Calculations on NaLi3H4 [Pm-3m] with HSE yield a theoretical least direct gap of 4.50 eV.

With GGA-PBE, we obtain for AlB2-type BaGa2 [No. 191] a density of 5.20 g/cm³, an energy above competing phases of -35 meV/atom, a cohesive energy of 2.86 eV/atom and a states at Fermi level of 0.71 per eV per atom.

Calculations on C: diamond with 1 Si added and 2 C removed, structure 92ff8c with PBEsol yield an energy from the start of -5.17 eV.

Calculations on Cs2CuI3 [No. 63] with r2SCAN+rVV10 yield a theoretical band gap of 2.74 eV.

With GGA-PBE, we obtain for Ba4Bi2O [I4/mmm] a theoretical least direct gap of 0.60 eV.

With r²SCAN, we obtain for NiRh2Sb3Te3 [No. 14] a density of 8.17 g/cm³, an energy above competing phases of 32 meV/atom, a cohesive energy of 3.75 eV/atom and a states at Fermi level of 0.40 per eV per atom.

With r²SCAN, we obtain for Tl2Sr3Pb2F12 [No. 12] a formation energy of -3.19 eV per atom.

With r²SCAN, we obtain for Ni5Al3Si7 [No. 5] a formation energy of -0.49 eV per atom.

Calculations on +0.35%-strained Si with Al doping of 1 × 10¹⁵ cm⁻³ with effective-mass theory with HSE06 parameters and dopant level, in ionisation statistics yield a freeze-out temperature of 80.2 K.

With PBEsol, we obtain for MgO: MgO with 1 B, 1 O and 2 H added, and 2 Mg removed, in charge state −1, structure 3fa5a7 an energy from the start of -6.43 eV.

Calculations on a (110)-oriented MgAu4 surface [No. 87] with r²SCAN yield a surface energy of 1.11 J/m².

With r²SCAN, we obtain for the (100) surface of ReOs [Pmma] a work function of 4.99 eV.

With r²SCAN, we obtain for SrY2O4 [No. 227] a hole self-trapping energy of 0.40 eV and a depth of the self-trapped hole's level of 1.38 eV.

Calculations on CmCrGe3 [P63/mmc] with r²SCAN yield a largest atomic moment of 6.83 μB, a magnetisation of 0.00 T, a size of the spin polarisation at Fermi level of 0.0 % and a lead of parallel spins over the best other order of -11 meV per magnetic atom.

Calculations on Sb in the Cu matrix at −1.5 GPa and a temperature of 330 °C with PBEsol barriers and modes in the five-frequency model (remark: positive pressure is hydrostatic tension) yield a log10 of the solute's D in cm²/s of -17.01.

With DD-r2SCANH with spin-orbit coupling, we obtain for AgAlO2 [Pna21] a theoretical band gap of 3.48 eV. As measured, it has a band gap of 2.95 eV (powder).

With GGA-PBE, we obtain for Y2Hf4W9Re3 [No. 164] a magnetic moment of 0.00 μB per atom.

With r2SCAN+U+rVV10, we obtain for FeGaO2Cl2 [No. 4] an exfoliation energy of 10.9 meV/Å² and an exfoliation energy without the dispersion term of 2.2 meV/Å².

Calculations on ScZrNi2Sn2 [No. 115] with r²SCAN yield a volume of 19.2 Å³ per atom.

With r²SCAN, we obtain for U2N2Te [No. 164] a magnetic moment of 0.00 μB per atom.

With r²SCAN, we obtain for Rh6Ir3Au [No. 123] a volume of 14.2 Å³ per atom.

With HSE, we obtain for WO3 [No. 185] a theoretical least direct gap of 3.23 eV. In experiments on WO3 (P21/c), the smallest direct gap is 3.5 eV (direct optical gap, photoelectrochemical).

With r²SCAN, we obtain for OsPS [P21/c] a formation energy of -0.64 eV per atom.

With r²SCAN, we obtain for beta′-Gd2Mo3O12 (remark: the magnetic order is undecided) a magnetic moment of 0.00 μB per atom.

With HSE06, with the vacuum from r2SCAN+rVV10, we obtain for the (100) surface of KLi2Bi [Fm-3m] an ionisation energy by HSE06 at the most stable face of 2.30 eV and an electron affinity by HSE06 of 0.49 eV.

Calculations on Pb6HBr13 [No. 12] with r2SCAN+rVV10 yield a volume of 30.8 Å³ per atom.

With r²SCAN, we obtain for PrFeSi2 [No. 11] (remark: 4f moments left out) a magnetic moment of 0.00 μB per atom.

With r²SCAN, we obtain for MgMo2CN2 [P63/mmc] a density of 7.17 g/cm³, an energy above competing phases of 6 meV/atom, a cohesive energy of 5.78 eV/atom and a states at Fermi level of 0.09 per eV per atom.

Calculations on LiInW2O8 [No. 15] with r²SCAN yield a volume of 11.5 Å³ per atom. In the lab, LiInW2O8 (C2/c) shows a volume of 11.47 Å³/atom (293 K, diffraction).

With r2SCAN+rVV10, we obtain for L12 Pt3Pb [Pm-3m] a density of 19.46 g/cm³, an energy above competing phases of 17 meV/atom, a cohesive energy of 5.49 eV/atom and a states at Fermi level of 0.29 per eV per atom.

With r2SCAN, we obtain for Ge impurity in strained Si(001) under Se (ε = −2%, Δμ_Se = −0.17 eV) a surface energy of 0.492 J/m², a clearing potential of -1.03 eV, a distance to a phase boundary of 0.86 eV and a segregation energy of -0.0222 eV.

Calculations on CuAlGeTe4 [I-4] with HSE yield a theoretical least direct gap of 1.33 eV.